crystal & space group & system & method & result & experiment \\
\hline
B$_6$P$_5$As & Cm & silicon dopant on a phosphorus site (site 5 of 5), 20% Si substitution & WC & calculated widest gap near the Fermi level 0.401 eV; calculated gap between filled and empty levels 0.000 eV & - \\
defect chalcopyrite Ga$_2$ZnS$_4$ & - & aluminum dopant on a zinc site, 1 out of 5 & DFT-LDA & calculated widest gap near the Fermi level 2.078 eV; calculated gap between filled and empty levels 0.000 eV & - \\
rhombohedral perovskite NbKO$_3$ & - & strontium dopant on a potassium site, 25% Sr substitution & DFT (PBE) & calculated widest gap near the Fermi level 1.711 eV; calculated gap between filled and empty levels 0.000 eV & - \\
BaGeF$_6$ & R$\bar{3}$m & ε$_{biaxial}$ = +1.6%, strain plane (0001) & PBE+D3(BJ) & calculated widest gap near the Fermi level 5.355 eV; calculated gap between filled and empty levels 5.355 eV & - \\
GaInCu$_2$O$_4$ & P$\bar{3}$m1 & - & HSE06 hybrid DFT & calculated widest gap near the Fermi level 1.930 eV; calculated gap between filled and empty levels 1.930 eV & - \\
cubic perovskite MgKH$_3$ & - & - & optB88-vdW & calculated widest gap near the Fermi level 2.717 eV; calculated gap between filled and empty levels 2.717 eV & - \\
CuAu-I Al$_{0.5}$In$_{0.5}$As & - & - & PBE+D3(BJ) & calculated widest gap near the Fermi level 0.690 eV; calculated gap between filled and empty levels 0.690 eV & - \\
CuAu-I Ga$_{0.5}$Al$_{0.5}$As & - & - & DFT-LDA & calculated widest gap near the Fermi level 1.027 eV; calculated gap between filled and empty levels 1.027 eV & - \\
SbNbO4 & Pna21 & Sn substituting for Sb, 25% Sn & HSE06@PBE & calculated widest gap near the Fermi level 1.708 eV; calculated gap between filled and empty levels 1.026 eV; net spin moment of the cell 1 μB; largest spin moment on one atom 0.257 μB & undoped SbNbO4 (Pna21): band gap 3.12 eV (powder) \\
Ba2ZrSnO6 & Fm-3m & In substituting for Zr, 1 in 4 & r2SCAN meta-GGA & calculated widest gap near the Fermi level 3.549 eV; calculated gap between filled and empty levels 0.000 eV & undoped BaZr0.5Sn0.5O3 (alloy, Pm-3m): band gap 4.2 eV (UV-vis diffuse reflectance at room temperature) \\
Sb$_2$Te$_3$ & - & bismuth dopant on a tellurium site (6-fold site) in a sheet, in-plane strain ε$_{xx}$ = ε$_{yy}$ = -0.5%, 16.7% Bi & DFT (PBE) & calculated widest gap near the Fermi level 0.540 eV; calculated gap between filled and empty levels 0.000 eV & - \\
ordered Cd$_{0.6}$Hg$_{0.4}$S & R3m & neutral antisite sulfur on the mercury sublattice (site 1 of 2), supercell of 30 atoms & r2SCAN meta-GGA & calculated widest gap near the Fermi level 0.749 eV; calculated gap between filled and empty levels 0.749 eV & - \\